Calculated properties

AuI2Cl [C2/m]
functional: HSE06
calculated electronic band gap: 0.5 eV

Na2LiAlF6 [C2/c]
functional: r2SCAN+rVV10
calculated smallest valence-to-conduction band separation at the same k-point: 7.72 eV

Na2N2O5 [P1]
functional: PBEsol
magnetic moment: 0.0 μB/atom

LaMgNiAgIn2 [Cmcm]
functional: r2SCAN
formation energy: -0.3 eV per atom

Na3YB2O6 [Pnma]
functional: r2SCAN
shear elastic modulus: 33.4 GPa
Young modulus: 86.6 GPa

ThNiPb [F-43m]
functional: r2SCAN
D_calc: 11.37 g/cm^3
energy relative to competing phases: -102 meV per atom
cohesive energy per atom: 5.04 eV per atom

Al2HoLi [Fm-3m]
functional: r2SCAN
remark: 4f moments left out
magnetic moment: 0.0 μB/atom

Ruddlesden-Popper dibarium stannate
functional: HSE06
formation energy: -2.4 eV per atom

TiH2 [P-62m]
functional: r2SCAN
remark: the magnetic order is undecided
magnetic moment: 0.1 μB/atom

PtPoTe [P-3m1]
functional: r2SCAN+rVV10
magnetic moment: 0.0 μB/atom

ScMnCo3Si [P3m1]
functional: r2SCAN
calculated electronic band gap: 0.0 eV

RhAs [P63/mmc]
functional: r2SCAN
D_calc: 9.15 g/cm^3
energy relative to competing phases: 99 meV per atom
cohesive energy per atom: 4.60 eV per atom
Fermi-level density of states: 0.59 per eV per atom
observed: RhAs (cherepanovite, Pnma): density 9.72 g/cm³

Ar2BiScF6 [Fm-3m]
functional: HSE06
calculated smallest valence-to-conduction band separation at the same k-point: 7.16 eV

KRu2Ge2 [Fddd]
functional: r2SCAN
formation energy: -0.1 eV per atom

Hg2ZrF8 [I-42m]
functional: r2SCAN
formation energy: -2.7 eV per atom

NiCoAs2 [Pnnm]
functional: a learned potential, quasi-harmonic to first order, on a structure that the potential relaxed and DFT didn't
MLIP-predicted CLTE at T = 300 K, averaged over the three axes: 10.0 10⁻⁶/K
Grüneisen parameter γ at 300 K (MLIP): 1.65
(∂P/∂T)_V at 300 K from a machine-learned interatomic potential: 4.62 MPa/K
a-axis CTE at 300 K (MLIP): 18.0 10⁻⁶/K
linear thermal expansivity parallel to b at T = 300 K (machine-learned force field): 7.6 10⁻⁶/K
thermal expansion coefficient along the c axis at 300 K from a machine-learned potential: 4.3 10⁻⁶/K

Nb2SrKO6 [P4/mmm]
functional: r2SCAN
volume per atom: 13 Å³ per atom

PbLiSb2 [P-3m1]
functional: r2SCAN
magnetic moment: 0.0 μB/atom

lithium aluminium chloride (LiAlCl4) [P-42c]
functional: r2SCAN+rVV10
volume per atom: 25 Å³ per atom
observed: LiAlCl4 (P21/c): volume 24.63 Å³/atom (diffraction)

Sn4AgTe4I [I4/m]
functional: r2SCAN+rVV10
D_calc: 6.48 g/cm^3
energy relative to competing phases: 34 meV per atom
cohesive energy per atom: 3.11 eV per atom

MoHg2Te2O8 [C2/c]
functional: HSE06
calculated smallest valence-to-conduction band separation at the same k-point: 4.41 eV
D_calc: 4.52 g/cm^3

BiPt4Ac [F-43m]
functional: r2SCAN+rVV10
volume per atom: 20 Å³ per atom

NbPtLi2O2 [P-6m2]
functional: r2SCAN
volume per atom: 11 Å³ per atom

InCa2SbTe4 [Cmmm]
functional: HSE06
calculated electronic band gap: 0.0 eV

AlCa2SiI [R3m]
functional: r2SCAN+rVV10
magnetic moment: 0.0 μB/atom

GaAg2Se2I [I-4m2]
functional: r2SCAN+rVV10
electron effective mass: 0.11 m_e

BN [P-6m2]
functional: r2SCAN
D_calc: 2.22 g/cm^3
energy relative to competing phases: -1242 meV per atom
cohesive energy per atom: 6.87 eV per atom
observed: BN (F-43m): cohesive energy 6.76 eV per atom (with the zero-point energy taken out); BN (phase not stated): density 2.27 g/cm³ (theoretical full density, non-cubic form)

GaSn2Br5 [P-1]
functional: r2SCAN+rVV10
volume per atom: 30 Å³ per atom

NpInNa2O6 [P21/c]
functional: r2SCAN
volume per atom: 13 Å³ per atom

LiAlTe2O6 [P3m1]
functional: PBEsol
D_calc: 4.85 g/cm^3

Bi2Te [P-3m1]
functional: r2SCAN
width of the photon-energy range with indefinite permittivity: 0.00 eV
C*: 3
perceptual lightness L*: 97
CIELAB a*: 0.00
b*: 3
lowest principal plasma energy: 10.04 eV

Mo3Te3I [R-3]
functional: r2SCAN+D4
volume per atom: 27 Å³ per atom